Calculations on the (001) surface of NiWO4 (P2/c) (9.8 Å film) with DFT-PBEsol yield a largest local magnetic moment (spin contribution) of 1.487 μ_B. When Ba2NiMoO6 (Fm-3m) is measured, the ordered moment is 2.04 μB (for Ni, by neutron diffraction, on a powder). Calculations on double perovskite Ba2NiMoO6 (Fm-3m, #225) with DFT-PBEsol yield a largest local magnetic moment (spin contribution) of 1.611 μ_B. Calculations on a Cd dopant on an Al site in LaYAl2O6 (R32, #155) (1 in 8) with DFT (LDA) (remark: doubtful: the cell's symmetry or starting geometry may have kept it from a lower structure) yield a largest local magnetic moment (spin contribution) of 0.133 μ_B. Calculations on a Ga dopant on a Fe site (4-fold site) in ferroferric oxide (I4_1/amd, #141) (1 in 12) with DFT-PBE (remark: not the ground state) yield a largest local magnetic moment (spin contribution) of 3.906 μ_B. Calculations on a sheet of CrSBr (Pmmn) (2 layers) with DFT (LDA) yield a largest local magnetic moment (spin contribution) of 2.711 μ_B. Calculations on vanadium dioxide (010) (Pnma, #62) (3.8 Å film) with DFT-PBEsol yield a largest local magnetic moment (spin contribution) of 0.972 μ_B. Calculations on MnVN2 (11-20) (R-3m, #166) (4.3 Å film) with DFT-PBE (remark: doubtful) yield a largest local magnetic moment (spin contribution) of 3.291 μ_B. With DFT (LDA), we obtain for MnCoP (P-62m, #189) a largest local magnetic moment (spin contribution) of 2.355 μ_B. With DFT (LDA), we obtain for a neutral Ga-on-P antisite (next to 2 Al, 1 Ga and 1 In) in In2Ga2AlP5 (Cm, #8) (30-atom cell) a largest local magnetic moment (spin contribution) of 0.000 μ_B. Calculations on MgMnMo2N4 (P-3m1, #164) with HSE03 yield a largest local magnetic moment (spin contribution) of 3.751 μ_B. With vdW-DF, we obtain for a sheet of 2H-VS2 (P63/mmc) (1 layer) a largest local magnetic moment (spin contribution) of 0.952 μ_B. With DFT-r2SCAN, we obtain for a two-dimensional crystal of BiCrS2Br2 (Pmm2, #25) (1 layer) a largest local magnetic moment (spin contribution) of 3.088 μ_B. With DFT (LDA), we obtain for a C dopant on a N site (site 1 of 4) in HfSi2N4 (Cc, #9) (1 in 16) a largest local magnetic moment (spin contribution) of 0.518 μ_B. Calculations on AuCrO2 (11-20) (R-3m, #166) (9.1 Å film) with DFT-PBE yield a largest local magnetic moment (spin contribution) of 2.708 μ_B. With DFT-PBE, we obtain for the neutral Ge vacancy (site 1 of 2) in Ge5SiN8 (I-4, #82) (28-atom cell) (remark: doubtful) a largest local magnetic moment (spin contribution) of 0.487 μ_B. Calculations on a Cd dopant on a Ga site in A15 vanadium-gallium (1 in 8) with DFT-PBE yield a largest local magnetic moment (spin contribution) of 0.000 μ_B. Calculations on Si12ON15 (P1, #1) with DFT-PBE yield a largest local magnetic moment (spin contribution) of 0.113 μ_B. With PBE+D3(BJ), we obtain for a two-dimensional crystal of MnBi2Te4 (R-3m, #166) (1 layer) (remark: not the ground state) a largest local magnetic moment (spin contribution) of 4.249 μ_B. Experimentally, SrCoO2.5 (Ima2) has an ordered moment of 3.12 μB (for Co, give or take 0.13, the larger of two, on the octahedral site, at 10 K, by neutron diffraction, on a powder). Calculations on Sr2Co2O5 (P4/mmm, #123) with DFT-PBE yield a largest local magnetic moment (spin contribution) of 2.238 μ_B. Calculations on the neutral P vacancy in InAlPSb (R3m, #160) (28-atom cell) with B3LYP yield a largest local magnetic moment (spin contribution) of 0.073 μ_B. With DFT-PBEsol, we obtain for Sc3Hf2ZrFeTe2 (Amm2, #38) (remark: doubtful) a largest local magnetic moment (spin contribution) of 0.104 μ_B. With DFT-r2SCAN, we obtain for a neutral In vacancy (site 1 of 5) in In5AlN6 (P3m1) (36-atom cell) (remark: doubtful) a largest local magnetic moment (spin contribution) of 0.581 μ_B. With rev-vdW-DF2, we obtain for Ni2SbPS6 (P31m, #157) (remark: doubtful: the moment doesn't fit the electron count, so bands are partly filled on this k-mesh) a largest local magnetic moment (spin contribution) of 0.482 μ_B. Calculations on CrMn3Te4 (10-10) (P-3m1, #164) (7.1 Å film) with DFT-PBEsol (remark: not the ground state) yield a largest local magnetic moment (spin contribution) of 3.566 μ_B. As measured, TiFeO3 (ilmenite, R-3) has an ordered moment of 4 μB (for Fe). With DFT-PBE, we obtain for TiFeO3 (R3c, #161) a largest local magnetic moment (spin contribution) of 3.429 μ_B. With DFT-PBEsol, we obtain for Sn substituting for Sb (site 3 of 4) in a sheet of Sb4S3SeTe2 (1 in 16) a largest local magnetic moment (spin contribution) of 0.106 μ_B. Calculations on Na17CdSb6 (P-62m, #189) with DFT-r2SCAN (remark: doubtful) yield a largest local magnetic moment (spin contribution) of 0.011 μ_B. Calculations on Sr2LaFeO6 (R-3, #148) with DFT-PBE yield a largest local magnetic moment (spin contribution) of 2.433 μ_B. With DFT-PBE, we obtain for a neutral Ge vacancy in TiGeO4 (Cmmm) (24-atom cell) (remark: doubtful) a largest local magnetic moment (spin contribution) of 0.824 μ_B. With MS2, we obtain for a sheet of ZnCoBr4 a largest local magnetic moment (spin contribution) of 2.509 μ_B. With DFT-PBEsol, we obtain for the (100) surface of Li2VAlO4 (Pmmn) (10.1 Å film) a largest local magnetic moment (spin contribution) of 1.395 μ_B. Calculations on ZrVS4 (P-6m2) (under +1% of biaxial strain in the (0001) plane) with DFT-HSE06 yield a largest local magnetic moment (spin contribution) of 1.166 μ_B.